First-principles data

Within HSE, the (10-10) surface of Y3Sb2S (space group P-3m1) (14.4 Å film) is found to have a vacuum work function of 3.36 eV.
MgMn2F6 (space group R-3, #148) was studied in r2SCAN+rVV10, where its cell volume per atom equals 14.2 Å³ per atom.
Within r²SCAN, monoclinic ZnWO4 is found to have a unit-cell edge length a of 4.674 Å, a b lattice parameter of 5.725 Å and a c lattice constant of 4.913 Å. Measurements on it find a = 4.693, b = 5.721, c = 4.928 Å (diffraction, on the paper's own axes).
Within r²SCAN, the (001) surface plane of Sr4IrPd (space group C2/c, #15) (6.4 Å thick film) is found to have a density of states N(E) averaged over approximately E_F ± 0.2 eV of 0.720 states/eV per atom.
Within GGA-PBEsol, CaNi4Si2 (space group I4/mcm, #140) is found to have a lowest zone-centre optic mode frequency (negative when imaginary) of -25.92 1/cm.
Within PBEsol+DMFT, a neutral Mn vacancy in ScMnFe4 (space group F-43m) (24-atom cell) is found to have a largest long-lived d-shell local moment in the paramagnetic state of 3.673 μB and a max. instantaneous d moment of 3.808 μB.
Within LDA, BaPb2SrO4 (space group Cmmm, #65) (remark: doubtful: the gap is so narrow that the bands may be inverted) is found to have an electron band mass of 0.09 m_0.
A (100)-oriented slab of AgIn (film thickness ~13 Å, plane indexed on the ordered lattice, Sn replacing the outermost In atoms) was studied in GGA-PBEsol, where its vacuum work function equals 4.11 eV.
A neutral vacancy on the W sublattice (VW) in Ta5WAl2C4 (space group P-3m1, #164) (48-atom simulation cell) was studied in HSE, where its density of states N(E) averaged over approximately E_F ± 0.4 eV equals 0.198 states/eV per atom.
La substituting for Ba (12-fold site) in Ba4Sc3O10 (space group I4/mmm) (1 in 8) was studied in r²SCAN, where its density of states N(E) averaged over approximately E_F ± 0.4 eV equals 0.902 states/eV per atom.
Mg on the Sc site (MgSc) in ScHf2Pt2 (space group P4/mbm, #127) (1 of 6 replaced) was studied in optB88-vdW (remark: doubtful: it includes the strain energy of another functional's geometry), where its ΔE_sub equals 0.21 eV.
Within GGA-PBEsol, a neutral vacancy on the Cs sublattice (VCs) (15-fold site) in Cs2SbSnH (space group P-1, #2) (30-atom simulation cell) is found to have a calculated largest energy gap near the Fermi level of 0.358 eV and a calculated E_LUMO − E_HOMO of 0.000 eV.
Within GGA-PBEsol, MgTiNi2Bi2 (space group I-42d, #122) is found to have a cell volume per atom of 18.7 Å³ per atom.
Be on the Al site (BeAl) in MoAl12 (space group Im-3, #204) (1 of 48 replaced) was studied in HSE (remark: doubtful), where its density of states N(E) averaged over approximately E_F ± 0.4 eV equals 0.272 states/eV per atom.
Within SevenNet-l3i5 (machine-learned potential), ThCuPO (space group P4/nmm, #129) is found to have a heat of formation of -2.00 eV/atom.
Within MS0, the (110) surface of GaAlSb2 (space group I-42d) (4.3 Å film) (remark: doubtful: it includes the strain energy of another functional's geometry) is found to have a surface energy of 0.54 J/m2.
A free-standing 2D crystal of LiCrBr4 (space group P2/m, #10) (2-layer) was studied in vdW-DF-C09, where its magnetic moment per atom equals 0.50 μB per atom.
Ga4B2As5Sb (space group P3m1, #156) was studied in LDA, where its calculated E_LUMO − E_HOMO equals 0.000 eV.
Sc2Pt2Ga (space group Immm, #71) was studied in r²SCAN, where its unit-cell edge length a equals 4.250 Å, its b lattice parameter equals 5.492 Å and its c lattice constant equals 7.779 Å.
Within MACE-MPA-0 (machine-learned potential), V3CoNi2Si3 (space group P3m1, #156) is found to have an elastic constant C44 of 34.59 GPa, an isotropic Poisson ratio (VRH) of 0.374, a longitudinal wave speed c_L in a polycrystal of 5.891 km/s, a polycrystalline transverse sound velocity of 2.643 km/s and a θ_D from elastic constants of 370.1 K.
A neutral Hf-on-Ti antisite in HfTi2Zn3 (space group P4/mmm) (24-atom cell) was studied in r²SCAN, where its avg. 1NN radial relaxation around the defect (+ outward, − inward) equals 0.039 Å and its largest displacement of a host atom equals 0.076 Å.
Within GGA-PBEsol, Zr on the Ba site (Zr_Ba) (6-fold site) in Ba3V2O8 (space group R-3m, #166) (doped with 8.33% zirconium) (remark: doubtful: the cell's symmetry or starting geometry may have kept it from a lower structure) is found to have a largest atomic spin magnetic moment of 0.222 μB.
Within r²SCAN, Ru on the Fe site (RuFe) (site 8 of 8) in Fe8Co5Ni3 (space group P4mm, #99) (doped with 6.25% ruthenium) is found to have a unit-cell edge length a of 2.859 Å, a c lattice constant of 22.57 Å, a mean distance between the dopant and its 14 nearest neighbours of 2.674 Å and a relative change in mean atomic volume of 0.692 %.
Within r²SCAN, the (001) surface plane of Ra2GeO4 (space group I4/mmm, #139) (6.7 Å thick film) is found to have a calculated smallest valence-to-conduction band gap at the same k-point of 2.263 eV.